r²SCAN gives W_{Ti} in rhombohedral TiCrN2 (R-3m, no. 166) (1 out of 7) an a-axis lattice constant of 3.001 Å, a lattice constant c of 14.20 Å, an average nearest-neighbor distance at the 6-coordinate dopant site of 2.125 Å and a ΔV_atom/V_atom of 0.626 %. PBE predicts that Bi_{Ge} (next to 3 Ge and 1 Si) in monoclinic SiGe (P21/m, no. 11) (biaxial ε_∥ = -1.2% in (001) ({110} in cubic indices), 1/16 substitution) has an a-axis lattice constant of 5.532 Å, a b of 3.925 Å, a lattice constant c of 8.116 Å, an average nearest-neighbor distance at the 4-coordinate dopant site of 2.698 Å and a ΔV_atom/V_atom of 1.662 %. r²SCAN predicts that PdPtAs4 (P-1) has an a-axis lattice constant of 4.751 Å, a b of 4.775 Å, a lattice constant c of 6.195 Å, a volumetric mass density of 8.317 g/cm^3, an average nearest-neighbor distance of 2.434 Å and a smallest interatomic separation of 2.431 Å. PBEsol gives Na_{Zr} in tetragonal V2Zr (I41/amd, no. 141) (biaxial ε_∥ = +2.4% on (001), doping level 1/8) an a-axis lattice constant of 5.253 Å, a lattice constant c of 7.163 Å, an average nearest-neighbor distance at the 16-coordinate dopant site of 3.197 Å and a ΔV_atom/V_atom of 2.212 %. PBE gives PbSnSSe (R3m) an a-axis lattice constant of 4.258 Å, a lattice constant c of 20.99 Å, a volumetric mass density of 6.605 g/cm^3, an average nearest-neighbor distance of 2.947 Å and a smallest interatomic separation of 2.934 Å. r²SCAN gives O_{N} in rhombohedral ZrHfCN (R3m, no. 160) (14.3% O-doped) an a-axis lattice constant of 3.260 Å, a lattice constant c of 16.02 Å, an average nearest-neighbor distance at the 6-coordinate dopant site of 2.371 Å and a ΔV_atom/V_atom of 0.056 %. r²SCAN predicts that quartz (SiO2) (P3121, no. 152) has an a-axis lattice constant of 4.926 Å and a lattice constant c of 5.423 Å. Measurements on it find a = 4.91, c = 5.4 Å (α-quartz). PBEsol gives MgCdZnO3 (Cm) (under +1% of biaxial strain in the (11-20) plane) an a-axis lattice constant of 5.421 Å, a b of 3.072 Å and a lattice constant c of 7.781 Å. PBEsol predicts that tetragonal Fe2BaP2 (I4/mmm, no. 139) has an a-axis lattice constant of 3.788 Å, a lattice constant c of 12.13 Å, a volumetric mass density of 5.931 g/cm^3, an average nearest-neighbor distance of 2.412 Å and a smallest interatomic separation of 2.189 Å. Measurements on Fe2BaP2 (I4/mmm) find a = 3.84, c = 12.442 Å. r²SCAN+D3(BJ) predicts that N_{S} (site 1 of 4) in hexagonal Mo3TaS8 (P-6m2, no. 187) (3.12% N-doped) has an a-axis lattice constant of 3.199 Å, a lattice constant c of 24.62 Å, an average nearest-neighbor distance at the 3-coordinate dopant site of 2.003 Å and a ΔV_atom/V_atom of -0.445 %. PBEsol predicts that orthorhombic MoTi2N3 (Immm, no. 71) has an a-axis lattice constant of 2.961 Å, a b of 4.228 Å, a lattice constant c of 9.067 Å, a volumetric mass density of 6.837 g/cm^3, an average nearest-neighbor distance of 2.089 Å and a mean bond length at the Mo site for 6-fold coordination of 2.153 Å. r²SCAN+rVV10 predicts that rhombohedral GeSb2Te4 (R3m, no. 160) has an a-axis lattice constant of 4.248 Å and a lattice constant c of 41.99 Å.